Simulation summary

According to DFT (r2SCAN), the Cr-Au compound CrAu5 (Cmmm) (-1.5% equibiaxial strain in (001)) has a magnetic moment per atom of 0.00 μB per atom.

In the lab, NbTe2 (C2/m) shows a volume of 26.20 Å³/atom (diffraction). According to optB86b-vdW, 1T-niobium ditelluride has a volume per atom of 26.4 Å^3/atom.

Experiment gives SiO2 (P42/mnm) at ambient pressure a highest zone-centre phonon of 966.2 cm⁻¹ (Raman). According to DFT (PBEsol), silicon dioxide (SiO2) (C2221) (4 GPa) (remark: without LO-TO splitting) has an ω_max(Γ) of 1255 cm⁻¹.

According to r²SCAN+rVV10, Pb2CdO2ICl (Cm) has an effective mass of electrons of 0.51 m_e.

According to DFT (r2SCAN), Nb4B2SnTe (P-6m2) (remark: without LO-TO splitting) has an ω_max(Γ) of 619 cm⁻¹.

At the GLLB-SC level, the magnesium calcium telluride MgCaTe2 (P4/mmm) shows an effective mass of electrons of 0.26 m_e.

At the DFT (PBEsol) level, SnPb2SiO8 (P2/m) shows a Hill-averaged shear modulus G_H of 68.91 GPa, an E_VRH of 182.4 GPa, a Voigt-Reuss-Hill Poisson ratio ν_VRH of 0.324, a longitudinal sound velocity v_l (polycrystalline) of 5.765 km/s, a transverse elastic wave velocity in the polycrystal of 2.943 km/s and a Debye temperature from elastic constants of 428.9 K.

At the DFT (r2SCAN) level, the molybdenum ruthenium iridium oxide MoRuIrO6 (P3m1) (+0.5% equibiaxial strain in (0001)) (remark: without LO-TO splitting) shows an ω_max(Γ) of 620 cm⁻¹.